Calculated properties

Zr4CN3 (space group Pm-3m) by HSE => calculated band-gap energy 0.00 eV
NbCo2Sn (space group Fm-3m) by GGA-PBEsol => calculated band-gap energy 0.00 eV
β-BaZn2As2 (space group I4/mmm) by HSE => calculated band-gap energy 0.33 eV [experiment: band gap 0.23 eV (tetragonal ThCr2Si2-type (beta), ceramic, four-probe dc conductivity)]
alpha-cristobalite-like carbon dioxide by PBEsol0 => calculated band-gap energy 9.65 eV